| compound | space group | case | method | remark | result | observed |
|---|---|---|---|---|---|---|
| TlAl2 | #164 | - | SevenNet-l3i5 (machine-learned potential) | doubtful: it relaxed to a cell whose proportions differ from the given one's by over 8% | heat of formation 0.21 eV per atom | - |
| Ta2V2CN3 | C2/m | - | DFT (PBEsol) | - | mean atomic volume 9.6 Å³/atom | - |
| Na4CaCS | #187 | +1.5% shear strain between [11-20] and [0001] | DFT (PBEsol) | doubtful | electronic density of states near the Fermi level (within about 0.2 eV) 0.127 states/eV per atom | - |
| CuAu-I-type GaAs0.5Sb0.5 | - | +1% uniaxial strain along [001] | DFT (PBEsol) | - | mean atomic volume 25.7 Å³/atom | - |
| Sr2SnTiO6 | #225 | at 10 GPa | DFT (PBEsol) | - | calculated bandgap energy 3.37 eV | - |
| δ-VN | - | - | DFT (PBE) | - | elastic stiffness c44 123.9 GPa; isotropic Poisson ratio (VRH) 0.285; v_L (polycrystal) 9.238 km s⁻¹; S-wave velocity of the polycrystalline material 5.062 km s⁻¹; elastic Debye temperature θ_D 815.5 K | Debye temperature = 527 K (NaCl type, 298 K, diffraction, X-ray Debye-Waller factors); VN (Fm-3m): C44 = 133 GPa (film, line-focus acoustic microscopy), Poisson's ratio = 0.256 (film, VRH average of measured elastic constants) |
| HfMoNbN3 | Imm2 | at 16 GPa | PET-OMat-S (machine-learned potential) | - | mean atomic volume 10.5 Å³/atom | - |
| Cs2HgTe2 | Pbam | - | DFT (PBEsol) | - | calculated lowest direct bandgap 1.756 eV | - |
| Ga2AlN3 | Cc | -1% biaxial strain in the (001) plane | PBE0@PBE | - | calculated bandgap energy 4.34 eV | Ga2AlN3 (alloy, P63mc): band gap = 4.09 eV (film, photoluminescence peak) |
| Cu | #225 | - | EAM (force field) | - | Voigt–Reuss–Hill shear modulus 47.98 GPa; Young's modulus E in the Hill approximation 129.0 GPa; elastic stiffness c11 170.1 GPa; elastic stiffness c12 121.8 GPa; elastic stiffness c44 75.83 GPa | shear modulus = 48 GPa (fcc), Young's modulus = 130 GPa (soft), C11 = 176.2 GPa (single crystal, extrapolated to 0 K), C12 = 121.4 GPa (cubic, single crystal, 298 K), C44 = 75.46 GPa (fcc, 300 K, resonant ultrasound spectroscopy) |
| LiNbO2 | P-6m2 | - | r2SCAN meta-GGA | - | calculated bandgap energy 0.00 eV | - |
| TiSSe | - | isolated sheet, +2% biaxial strain in its plane | DFT (PBEsol) | - | average nearest-neighbor distance 2.455 Å; distance between the outermost atomic planes 2.915 Å; shortest S–X distance (X in the first shell) 2.400 Å; maximum first-shell S–neighbour separation r_max 2.400 Å | - |
| ordered Ga0.5Al0.5 | #12 | +3% biaxial strain in the (001) plane | r2SCAN meta-GGA | - | Fermi velocity averaged over the Fermi surface 13.59 10⁵ m/s; strain energy 10.52 meV atom⁻¹; mean in-plane stress σ_∥ (positive = tensile) 3.024 GPa | - |
| beta-Li2TiO3 | #15 | - | rigid-ion Morse (force field) | - | mean atomic volume 9.1 Å³/atom | volume = 8.86 Å³/atom (diffraction) |
| Co4GaGe3 | #26 | at 6 GPa | DFT-LDA | - | electronic density of states near the Fermi level (within about 0.4 eV) 0.788 states/eV per atom | - |
| SnGeSi10 | Cm | -3.6% biaxial strain in the (010) plane, other dimensions held | MACE-MPA-0 (machine-learned potential) | - | strain energy 37.03 meV atom⁻¹; mean in-plane stress σ_∥ (positive = tensile) -8.101 GPa | - |
| ordered W0.5Mo0.5O3 | - | isolated sheet | HSEsol | doubtful | CBM depth below vacuum 6.93 eV | - |
| Pb2HfZrO6 | #160 | at 6 GPa | DFT (PBE) | - | electron effective mass 0.34 m₀ | - |
| BiAlO3 | R3m | at 5 GPa | GLLB-SC | - | electron effective mass 0.33 m₀ | - |
| CsH2PO4 | P21 | - | r2SCAN meta-GGA | - | mean atomic volume 14.7 Å³/atom | volume = 14.64 Å³/atom (diffraction) |
| rutile GeO2 | P42/mnm | - | SevenNet-l3i5 (machine-learned potential) | - | total energy with respect to the P3221 structure 8.35 meV atom⁻¹ | - |
| AlBN2 | #160 | -0.5% biaxial strain in the (0001) plane | DFT (PBE) | - | unit-cell edge length a 2.852 Å; c lattice constant 14.09 Å; crystallographic density D_x 3.305 g/cm³; average nearest-neighbor distance 1.647 Å; shortest Al–X distance (X in the first shell) 1.809 Å; maximum first-shell Al–neighbour separation r_max 1.888 Å | - |
| ordered Ge1.5Si1.5N4 | #166 | - | DFT (PBE) | - | calculated lowest direct bandgap 1.662 eV | - |
| TiVO4 | P-421m | +0.5% biaxial strain in the (001) plane | DFT (PBEsol) | - | net spin moment 0.17 Bohr magnetons per atom | - |
| L12 MgAg3 | Pm-3m | +1.5% biaxial strain in the (001) plane, other dimensions held | MACE-MPA-0 (machine-learned potential) | - | strain energy 3.530 meV atom⁻¹; mean in-plane stress σ_∥ (positive = tensile) 2.002 GPa | - |
| zincblende Si0.5Ge0.5 | - | - | SevenNet-0 (machine-learned potential) | - | mean atomic volume 21.9 Å³/atom | - |
| Tb12FeCoBi4 | #6 | - | DFT (PBE) | - | heat of formation -0.44 eV per atom | - |
| AgLi7O4 | #8 | - | HSEsol | - | calculated lowest direct bandgap 3.673 eV | - |
| TiNbO4 | Cmmm | - | r2SCAN meta-GGA | - | electronic density of states near the Fermi level (within about 0.2 eV) 0.548 states/eV per atom | - |
| Hg6SSe5 | #8 | - | PET-OMAD-S+D3(BJ) (machine-learned potential) | - | heat of formation -0.14 eV per atom | - |
| CuMnSeTe | Fmm2 | - | DFT-LDA | not the ground state | net spin moment 0.01 Bohr magnetons per atom | - |
| HfTi3Si2Ge2 | #6 | - | LAK | - | electronic density of states near the Fermi level (within about 0.2 eV) 0.264 states/eV per atom | - |